First-principles data

Crystal  Symmetry  Case  Method  Remark  Result  measured
MgZnSe2  Cm  -  PBE+D4  -  E_f -0.9 eV atom⁻¹  -
Bi₂O₂Se (bismuth oxyselenide)  I4/mmm  +2.4% biaxial strain parallel to (110)  PET-OMAD-S (machine-learned potential)  -  strain-induced change in total energy 9.359 meV atom⁻¹; average in-plane normal stress (+ tensile, − compressive) 3.292 GPa  -
Al₂O₃ (alumina)  R3m  -  HSEsol  -  calculated minimum vertical band gap 5.859 eV  Al2O3 (R-3c): band gap = 8.8 eV
Cd₆MgSeTe₆  Cm  -  GGA-PBE  -  hole effective mass mh* harmonically averaged over directions 0.177 m_0  -
Cd₂SbVO₆  Cmc2₁  -  PBE+U  -  lattice constant a 8.968 Å; unit-cell parameter b 11.76 Å; c-axis lattice parameter 5.314 Å  -
GeSi₅C₆  P3m1  [112̄0] axis strained uniaxially by -1.5%  CHGNet 0.3.0 (machine-learned potential)  -  atomic volume 11 Å3/atom  -
CoNiAl₂  P4/mmm  +1.2% biaxial strain parallel to (100)  EAM (force field)  -  strain-induced change in total energy 2.266 meV atom⁻¹; average in-plane normal stress (+ tensile, − compressive) 2.619 GPa  -
Ta₂CrN₃  P6̄2m  -  GGA-PBEsol  -  lattice constant a 5.058 Å; c-axis lattice parameter 2.875 Å; ρ 11.88 g/cm3; avg. NN distance rNN 1.980 Å; shortest Cr–neighbor distance in the first coordination shell 1.899 Å; longest center-to-vertex distance in the Cr coordination polyhedron 1.899 Å  -
NbMo  Cmmm  -  PBE+D2  -  atomic volume 17 Å3/atom  -
LiGaSSe  P3m1  -1% biaxial strain in the (0001) plane  r2SCAN+rVV10  -  calculated energy band gap 0.0 eV  -
Sc₂MgO₄  R3m  -  GGA-PBEsol  -  frequency of the lowest Γ-point optical mode (negative values denote imaginary frequencies) 109.4 cm^-1; one-third of the trace of the high-frequency dielectric tensor 4.139; long-wavelength index of refraction (isotropic average) 2.034; Δn (ne − no) -0.065  -
SnP  P-3m1  -  PBE+D3  doubtful: it includes the strain energy of another functional's geometry  E_f 0.0 eV atom⁻¹  -
rubidium-intercalated graphite (RbC₈)  -  [010] axis strained uniaxially by +2.4%  r²SCAN  -  atomic volume 14 Å3/atom  -
Sr₃Si₂As₄  C2/c  -  LAK  -  hole effective mass mh* harmonically averaged over directions 0.442 m_0  -
NaCl-type strontium oxide  -  -  rigid-ion Morse (force field)  -  atomic volume 17 Å3/atom  volume = 17.18 Å³/atom (diffraction)
GeTe (germanium telluride)  P6₃mc  -  GGA-PBEsol  -  energy relative to the rock-salt phase 176.5 meV atom⁻¹  -
Ga3Al2P2Sb3  Imm2  -  HSE06@PBE  -  calculated energy band gap 1.0 eV  -
ordered CdS₀.₅Se₀.₅  P3m1  -  r²SCAN  -  E_f -0.8 eV atom⁻¹  -
GaAl₂N₂As  Imm2  -  PET-OMat-S (machine-learned potential)  without LO-TO splitting  highest Γ-point phonon frequency 648 cm^-1  -
Co₂PtNiSi₄  Pm  -  SCAN  doubtful: it includes the strain energy of another functional's geometry  E_f -0.6 eV atom⁻¹  -
BAl₂PAs₂  Imm2  -  GGA-PBE  without LO-TO splitting  highest Γ-point phonon frequency 600 cm^-1  -
V₃MoO₆  R3  (0001) plane strained biaxially by +2.4%, remaining dimensions unchanged  PET-OMat-S (machine-learned potential)  -  strain-induced change in total energy 16.60 meV atom⁻¹; average in-plane normal stress (+ tensile, − compressive) 9.371 GPa  -
gray tin (tin)  -  +1% biaxial strain parallel to (001)  GFN1-xTB (tight binding)  -  atomic volume 35 Å3/atom  unstrained Sn (Fd-3m): volume = 34.19 Å³/atom (diffraction)
rock-salt TiN  Fm-3m  -  optB88-vdW  -  atomic volume 10 Å3/atom  volume = 9.49 Å³/atom (diffraction)